Simulation summary

KLi2BN2 (I4/mmm)
functional: LDA
volume per atom: 11.0 Å³/atom

Zr3AlC2 MAX phase
functional: PBE
volume per atom: 16.2 Å³/atom

WMoS3Se (P3m1), +1.6% biaxial strain in the (0001) plane
functional: LDA
volume per atom: 18.0 Å³/atom

indium aluminum gallium nitride (InAl4GaN6) (P3m1)
functional: PET-OMAD-S (machine-learned potential)
volume per atom: 11.4 Å³/atom

CdS (cadmium sulfide) (P6_3/mmc)
functional: PET-OMat-S (machine-learned potential)
volume per atom: 21.2 Å³/atom
observed: CdS (F-43m): volume 24.81 Å³/atom (diffraction)

AlBN2 (P3m1), P = 20 GPa
functional: MACE-MPA-0 (machine-learned potential)
volume per atom: 7.7 Å³/atom

alpha-cesium chloride, (111) biaxial strain, ε = -0.5%
functional: PW91
volume per atom: 36.5 Å³/atom
observed: unstrained CsCl (Pm-3m): volume 35.04 Å³/atom (diffraction)

niobium tantalum nitride (Nb2TaN3) (P-6m2), P = 4 GPa
functional: LDA
volume per atom: 10.4 Å³/atom

intermetallic IrRhNiAl3 (P3m1)
functional: vdW-DF-cx
volume per atom: 13.1 Å³/atom

SnGeSi8 (R3m)
functional: PBEsol
volume per atom: 21.6 Å³/atom

cubic magnesium stannide
functional: LDA
volume per atom: 24.6 Å³/atom
observed: volume 25.73 Å³/atom (diffraction)

HfSSe (P3m1), +3% uniaxial strain parallel to [0001]
functional: PBE+D3(BJ)
volume per atom: 23.5 Å³/atom

NaLaPt10 (P6/mmm)
functional: PBEsol
volume per atom: 17.9 Å³/atom

CdMg6Se3Te4 (R3m)
functional: PBEsol
volume per atom: 30.3 Å³/atom

gallium aluminum antimonide (Ga2AlSb3) (I-4m2)
functional: PBEsol
volume per atom: 28.8 Å³/atom

Hf2SnTiO8 (I-42m)
functional: MACE-MPA-0+D3(BJ) (machine-learned potential)
volume per atom: 10.9 Å³/atom